Computed values

At the DFT-PBEsol level, cubic perovskite lead hafnium oxide (optimization started from an orthorhombic Pmmm cell) shows a computed Eg^dir of 2.395 eV. In the lab, PbHfO3 (perovskite, Pbam) shows a band gap of 3.4 eV (optical measurement).
According to PBE+D3(BJ), trigonal elemental selenium (under uniaxial strain of -2.25% in the [11-20] direction, other dimensions fixed) has a computed Eg^dir of 0.419 eV. Experimentally, unstrained Se (P3221) has a smallest direct gap of 1.95 eV (at an unstated temperature).
According to rVV10, PbAs2Se2Te2 in R-3m has a computed Eg^dir of 0.171 eV.
According to DFT (LDA), Cd2HgS3 (cadmium mercury sulfide) in P3m1 has a computed Eg^dir of 0.206 eV.
According to GW (G0W0 from PBE), Ti2SrGeO6 in P4/mmm (at a pressure of 6 GPa) has a computed Eg^dir of 3.633 eV.
According to HSE06@PBE, K4InTaCl12 in R-3m (-3% biaxial strain in the (0001) plane) has a computed Eg^dir of 2.940 eV.
According to PBE0@PBE, SrCaZr2O6 (strontium calcium zirconium oxide) in P4/mmm has a computed Eg^dir of 6.316 eV.
According to HSE06@PBE, Zn8S4Te3Se in P3m1 has a computed Eg^dir of 1.276 eV.
At the HSE06@PBE level, La4ZrSi2O12 in R-3 (-0.8% biaxial strain in the (0001) plane) shows a computed Eg^dir of 6.292 eV.
According to hybrid DFT (HSE06), ScNbP2I2 in Pm has a computed Eg^dir of 1.333 eV.
According to DFT-PBE, stannic oxide in I41/amd (at the lattice parameters of TiO2) has a computed Eg^dir of 4.180 eV. When SnO2 (P42/mnm) is measured, the band gap is 3.5 eV (n-type electrode).
According to HSEsol, ScSbSe2Te in R3m (under uniaxial strain of +2.25% in the [1-100] direction) has a computed Eg^dir of 0.706 eV.
At the HSE06@PBE level, MgSnO2 in Pm shows a computed Eg^dir of 2.902 eV.
According to PBEsol+D3(BJ), Cd2SeTe in R3m (remark: doubtful: the gap is so narrow that the bands may be crossed or inverted) has a computed Eg^dir of 0.131 eV.
According to HSEsol, Cs2CuNbSe4 in Fddd (at 1.5 GPa) has a computed Eg^dir of 2.846 eV.
At the DFT (LDA) level, AlBN2 in P-6m2 shows a computed Eg^dir of 3.033 eV.